DFT results

Task: estimate the SevenNet-l3i5+D3(BJ) (machine-learned potential) result for HfZr$_{4}$O$_{10}$ (space group I4/mmm, #139) (-2.25% biaxial strain in the (001) plane).
Answer: volume per atom 10.8 Å³ per atom

Q: What does SCAN give for Pb$_{2}$TiNbO$_{6}$ (space group P4/mmm, #123)?
A: The volume per atom is 12.8 Å³ per atom.

Q: What does LDA give for ThB12 (space group Fm-3m) (+1.2% biaxial strain in the (111) plane)?
A: The volume per atom is 8.3 Å³ per atom.

Task: estimate the PET-MAD-S 1.6 (machine-learned potential) result for SrPd$_{2}$As$_{2}$ (space group I4/mmm, #139) (at 8 GPa).
Answer: volume per atom 18.3 Å³ per atom

Q: What does PET-OMat-S (machine-learned potential) give for MoPt$_{2}$Si$_{3}$ (space group Pmc2$_{1}$, #26)?
A: The volume per atom is 15.0 Å³ per atom.
Experimentally, MoPt2Si3 (Pmc21) has a volume of 14.57 Å³/atom (293 K, diffraction).

Q: What does GGA-PBEsol give for Ga$_{3}$PSb$_{2}$ (space group I-4m2, #119)?
A: The volume per atom is 25.5 Å³ per atom.

Task: estimate the r²SCAN result for Sr$_{2}$ZrRuO$_{6}$ (space group I4/m, #87) (+1.5% biaxial strain in the (001) plane).
Answer: volume per atom 13.3 Å³ per atom

Q: What does LAK give for NaAgSe (space group I4/mmm, #139) (remark: doubtful: the cell isn't fully relaxed)?
A: The volume per atom is 32.3 Å³ per atom.

Task: estimate the rev-vdW-DF2 result for Nb4Se3Te5 (space group P3m1).
Answer: volume per atom 25.1 Å³ per atom

Task: estimate the GGA-PBEsol result for Sn3GeO8 (space group I-42m) (at 5 GPa).
Answer: volume per atom 10.6 Å³ per atom

Q: What does PBE+U give for CaNiVO$_{4}$ (space group Pmmn, #59)?
A: The volume per atom is 12.2 Å³ per atom.

Q: What does MACE-MPA-0+D3(BJ) (machine-learned potential) give for Pd$_{3}$Nb$_{2}$Se$_{8}$ (space group Pbam, #55) (-3.6% biaxial strain in the (010) plane)?
A: The volume per atom is 21.1 Å³ per atom.

Q: What does PBE+D3(BJ) give for LiCuBr2 (space group P-4m2) (-1.5% biaxial strain in the (001) plane)?
A: The volume per atom is 21.8 Å³ per atom.

Q: What does GGA-PBE give for Ti4CrFe2Cu (space group R3m)?
A: The volume per atom is 13.5 Å³ per atom.

Task: estimate the r²SCAN result for Pb$_{6}$S$_{5}$Se (space group C2/m, #12) (+3% biaxial strain in the (001) plane).
Answer: volume per atom 28.0 Å³ per atom

Q: What does GGA-PBE give for InAlNAs (space group R3m)?
A: The volume per atom is 18.0 Å³ per atom.